Computed values

C14H4Br6N4 in P-1
functional: LDA
remark: doubtful
harmonic mean of the directional hole effective masses: 2.081 mₑ

Sc4In3N7 in I4/mmm, I4/mmm order with 57% unlike pairs
functional: r²SCAN
electron band mass: 0.34 mₑ

Co7Pd in P-6m2
functional: PBEsol+DMFT
theoretical electronic band gap: 0.00 eV

Ti2TaCu6 in P6/mmm, at 4.5 GPa
functional: r²SCAN
volume: 12.9 Å³/atom

ZrNiSi3 in Cmmm
functional: PET-OMat-S (machine-learned potential)
incompressibility: 145 GPa

V2Sn3Se10 in P-3m1, at 4 GPa
functional: HSE06+D3(BJ)
electronic density of states near the Fermi level (within about 0.4 eV): 0.212 states/eV per atom
degree of spin polarisation around EF: 85.88 %
largest single-site spin moment (m_max): 1.368 μB

K4Pt2Te3Se in Cm, +1.6% isotropic strain within the (100) plane
functional: HSE06
theoretical minimum direct band gap: 1.831 eV

YTaN2O in P3221
functional: DD-r²SCANH
theoretical electronic band gap: 2.95 eV
measured: YTaN2O (alloy, Pnma): band gap 2.1 eV (diffuse reflectance)

CoGaGe in Pnma, -1.5% biaxial strain in the (001) plane
functional: GGA-PBEsol
volume: 14.2 Å³/atom

C26H12Se8 in P-1, on the lattice of C26H12S8
functional: r²SCAN+D3(BJ)
remark: doubtful
harmonic mean of the directional hole effective masses: 0.822 mₑ

BeMg6Te7 in R3
functional: PET-OMAD-S (machine-learned potential)
remark: without LO-TO splitting
highest Γ-point phonon frequency: 412 cm^-1

Sn6Cd2TeSe7 in I4/mmm
functional: TASK
theoretical electronic band gap: 0.00 eV

C10H12N2O4 in P-1
functional: r²SCAN+D3(BJ)
harmonic mean of the directional hole effective masses: 1.892 mₑ

CoZr4N5 in I4/m, AFM, alternating (001) planes
functional: HSE06
volume: 11.6 Å³/atom

MnIr2Ge in Fm-3m
functional: PET-OMat-S (machine-learned potential)
remark: without LO-TO splitting
highest Γ-point phonon frequency: 228 cm^-1

MoCo2Ti in I4/mmm, pressure: 2.5 GPa
functional: PET-OMat-S (machine-learned potential)
volume: 12.8 Å³/atom

Hg5Mg2Te7 in R-3m
functional: r²SCAN
remark: doubtful: the average over energy may be far from the value at the Fermi level itself, and can even change the other way
electronic density of states near the Fermi level (within about 0.4 eV): 0.416 states/eV per atom

monoclinic AgCNS, +2.25% shear deformation between [100] and [010]
functional: GGA-PBEsol
remark: doubtful: it relaxed to a cell whose proportions differ from the given one's by over 8%
harmonic mean of the directional hole effective masses: 1.059 mₑ
ΔE vs. the undeformed cell: 0.460 meV atom⁻¹
shear stress: 0.377 GPa

Ti2AlO5 in Cmcm
functional: r²SCAN
theoretical electronic band gap: 0.00 eV

V3Se in I-42m, +4.5% uniaxial deformation along [001]
functional: GGA-PBEsol
theoretical electronic band gap: 0.00 eV

ZrTaNb in P3m1, -3.6% isotropic strain within the (0001) plane
functional: r²SCAN
perpendicular strain ε⊥ along the (0001) normal: 4.351 %

NbRh in P2/m
functional: MACE-MPA-0 (machine-learned potential)
volume: 16.1 Å³/atom
measured: NbRh (P4/mmm): volume 15.38 Å³/atom (diffraction)

Y4In2O in P21/m, +2% equibiaxial strain in (001), other strain components zero
functional: vdW-DF2
electronic density of states near the Fermi level (within about 0.4 eV): 0.717 states/eV per atom

Pb2NiO3F in P4/nmm
functional: GGA-PBEsol
remark: doubtful
lowest q = 0 optical phonon frequency ν_opt (minus sign if imaginary): -60.78 cm^-1

GaAl3SbAs3 in P3m1, -1.2% biaxial strain in the (0001) plane
functional: r²SCAN
theoretical electronic band gap: 0.41 eV

FePd8Cu2 in C2/m, +1% biaxial strain in the (001) plane
functional: r²SCAN
electronic density of states near the Fermi level (within about 0.4 eV): 0.809 states/eV per atom
degree of spin polarisation around EF: -30.09 %
largest single-site spin moment (m_max): 3.634 μB
ΔE vs. the undeformed cell: 2.195 meV atom⁻¹
average in-plane normal stress (+ tensile, − compressive): 2.505 GPa

K4Ag3AuZr2S8 in C2, -0.8% uniaxial deformation along [001]
functional: PBE0-1/3
theoretical electronic band gap: 3.90 eV

SbOI in P4/nmm
functional: r²SCAN+D3(BJ)
median of the optical transition energies: 4.523 eV

α-TiAu, +3% equibiaxial strain in (110), other strain components zero
functional: PET-OMAD-S (machine-learned potential)
ΔE vs. the undeformed cell: 29.79 meV atom⁻¹
average in-plane normal stress (+ tensile, − compressive): 8.973 GPa

Bi2Sb4O8BrCl in I4/mmm
functional: rSCAN
theoretical minimum direct band gap: 1.966 eV

HgZnSeTe in Pmm2, at the lattice parameters of CdZnSeTe
functional: GGA-PBEsol
incompressibility: 55 GPa

BiInS3 in Cmc21
functional: N12-SX
theoretical minimum direct band gap: 2.566 eV
median of the optical transition energies: 5.114 eV
measured: BiInS3 (Pnma): band gap 1.3 eV (film, 500 nm, optical absorption)